BaSm2ZnO5 (#62) / HSE06+D3 / static ε_r 20.1 [lab value: static permittivity = 19.5 (ceramic, at microwave frequency)]
perovskite RbMnF3 (#221) / PBE+U / static ε_r 9.7 [lab value: static permittivity = 7.1 (single crystal, infrared reflectivity at room temperature)]
rock-salt RbBr (#225) / RPBE / static ε_r 6.8 [lab value: static permittivity = 4.9 (NaCl structure, 298 K)]
wulfenite (PbMoO4) (I41/a) / HSE06 hybrid DFT / static ε_r 42.5 [lab value: static permittivity = 40.6 (tetragonal, along c)]
γ-CuI / r²SCAN+D4 / static ε_r 7.0 [lab value: static permittivity = 6.5 (experimental value quoted from Hanson et al.)]
rutile MnF2 (#136) / PBEsol+U (remark: on the crystal relaxed again in that, with a U of 3.9 eV on Mn) / static ε_r 7.8
cristobalite-like BPO4 / revPBE / static ε_r 5.0
B4C (Cm) / B3LYP / static ε_r 7.2 [lab value: B4C (rhombohedral, R-3m): static permittivity = 10]